HfTi2N3 [No. 71] by SevenNet-l3i5 (machine-learned potential) -> V/N 10.4 Å³/atom
Zn2PI [No. 156] by DFT-PBEsol -> V/N 25.1 Å³/atom
Au2InSnSb2 [No. 160] by DFT-PBE -> V/N 26.3 Å³/atom
Al [No. 139] by DFT-PBEsol -> V/N 16.2 Å³/atom [experimental value: Al (Fm-3m): volume 16.41 Å³/atom (diffraction)]
Ti2TaW3 [No. 156] by DFT-PBEsol -> V/N 16.0 Å³/atom
MgZn2SiO5 [No. 129] by rigid-ion Morse (force field) -> V/N 10.5 Å³/atom
chalcopyrite BeGeAs2 by DFT-r2SCAN -> V/N 19.8 Å³/atom
Nb4AsP3 [No. 1] by PET-OMAD-S (machine-learned potential) -> V/N 16.0 Å³/atom
tetragonal HfO2 by RPBE -> V/N 11.7 Å³/atom [experimental value: HfO2 (P21/c): volume 11.53 Å³/atom (diffraction)]
CsRbCd2Br6 [No. 225] by AM05 -> V/N 34.2 Å³/atom
LuIn3 [No. 221] by DFT (LDA) -> V/N 22.3 Å³/atom [experimental value: volume 23.59 Å³/atom (diffraction)]
NbZrCN [No. 156] by SevenNet-l3i5 (machine-learned potential) -> V/N 11.9 Å³/atom
SrGaGe [P-6m2] by SevenNet-l3i5 (machine-learned potential) -> V/N 25.6 Å³/atom
3R-WS2 [No. 160] by PET-OMat-S+D3(BJ) (machine-learned potential) -> V/N 17.6 Å³/atom [experimental value: volume 17.74 Å³/atom (diffraction)]
Sn3PbSeS3 [No. 123] by DFT-PBEsol -> V/N 24.9 Å³/atom
ScAlTaNbO8 [Cm] by MACE-MPA-0+D3(BJ) (machine-learned potential) -> V/N 13.0 Å³/atom